Computed values

crystal  symmetry  system  theory  remark  result  experiment
ZrRh2Zn  Fm-3m  -  r2SCAN  -  net magnetization 0.0 μB per atom  -
monoclinic Li2PtO3  No. 12  without spin polarization  r2SCAN  -  calculated minimum direct band gap 2.43 eV  Li2PtO3 (C2/m): band gap 2.3 eV (UV-visible reflectance)
tetragonal LaNiBe3  No. 107  -  PBE  -  heat of formation 0.0 eV atom⁻¹  -
HfV2N  P4/nmm  -  r2SCAN  -  heat of formation -1.0 eV atom⁻¹  -
tetragonal AgMoF8  No. 119  -  HSE06  -  heat of formation -2.0 eV atom⁻¹  -
rhombohedral BeWN2  No. 160  -  r2SCAN  -  shear modulus 196 GPa; Young's modulus E 485 GPa  -
tetragonal Mn3Fe4Co  No. 129  -  r2SCAN  the magnetic order is undecided  net magnetization 0.0 μB per atom  -
rhombohedral LaCl  No. 166  -  r2SCAN+rVV10  -  V/N 33 Å³/atom  -
orthorhombic SrCaMg2Si2  No. 31  -  r2SCAN  -  calculated VBM–CBM gap 0.2 eV  -
Ba2YInO5  Ima2  -  HSE06  -  calculated minimum direct band gap 3.37 eV  -
orthorhombic Rb2Pd3Se4  No. 70  -  r2SCAN+rVV10  -  heat of formation -0.8 eV atom⁻¹  -
tetragonal W2FeB2  No. 127  -  r2SCAN  -  maximum local magnetic moment 2.39 μB; saturation magnetic polarisation Js 0.00 T; magnitude of the spin polarization at the Fermi level 0.0 %; FM stabilisation energy against the most favourable competing order -64 meV per magnetic atom  -
Y2CoRuO6  P21/c  -  r2SCAN+U  -  net magnetization 0.0 μB per atom  -
monoclinic Sr3TeO6  No. 14  -  PBE  -  V/N 15 Å³/atom  Sr3TeO6 (P-1): volume 14.36 Å³/atom (296 K, diffraction)
CrRuO4  P2/c  -  PBE+U  -  crystal density 5.80 g cm⁻³  -
monoclinic MnSnO4  No. 13  -  r2SCAN+rVV10  -  maximum local magnetic moment 2.45 μB; saturation magnetic polarisation Js 0.00 T; FM stabilisation energy against the most favourable competing order -3.7 meV per magnetic atom  -
tetragonal RbInSe2  No. 140  -  r2SCAN  -  crystal density 4.81 g cm⁻³; energy relative to the most stable decomposition products 18 meV per atom; crystal binding energy relative to isolated atoms 3.16 eV atom⁻¹  -
hexagonal TbNiGa  No. 189  -  PBE  4f moments left out  net magnetization 0.0 μB per atom  -
orthorhombic ZrTe5  No. 63  -  r2SCAN+rVV10  -  V/N 34 Å³/atom  -
NaSbO2(OH)2  P21212  -  r2SCAN+rVV10  -  incompressibility 82 GPa  -
orthorhombic Ba2BeBiN  No. 63  -  r2SCAN  -  net magnetization 0.0 μB per atom  -
orthorhombic KBa2ScS4  No. 65  -  r2SCAN+rVV10  -  V/N 28 Å³/atom  -
HfZrAl2  R3m  -  r2SCAN  -  V/N 19 Å³/atom  -
tetragonal K4AlCr2F12  No. 131  -  r2SCAN+U  -  crystal density 3.23 g cm⁻³; energy relative to the most stable decomposition products 57 meV per atom; DOS at EF 0.05 per eV per atom  -
chalcopyrite ZnSiP2  -  -  r2SCAN+rVV10  -  heat of formation -0.4 eV atom⁻¹  formation enthalpy -123.9 kJ/mol, or -0.321 eV/atom
monoclinic BaCu2ZrSe4  No. 13  -  r2SCAN  -  heat of formation -1.2 eV atom⁻¹  -
cubic Li3NiH6  No. 225  -  r2SCAN  -  maximum local magnetic moment 0.51 μB; saturation magnetic polarisation Js 0.14 T; magnitude of the spin polarization at the Fermi level 24 %  -
ramsdellite MnO2  -  -  r2SCAN+U  -  largest altermagnetic splitting between spin-up and spin-down bands 0.23 eV; average altermagnetic spin splitting 0.028 eV; altermagnetic (AM) stabilisation energy ΔE = min(E_non-AM) − min(EAM) 7.0 meV per magnetic atom  -
monoclinic NaH2P3O6F6  No. 15  -  r2SCAN+rVV10  -  V/N 15 Å³/atom  -
orthorhombic Pt5Al3  No. 55  -  PBE  -  incompressibility 200 GPa  -
rhombohedral KVTe2  No. 166  -  PBE  -  heat of formation -0.6 eV atom⁻¹  -
cubic TlAlO2  No. 198  -  r2SCAN  -  optical dielectric constant calculated with r2SCAN 4.77  -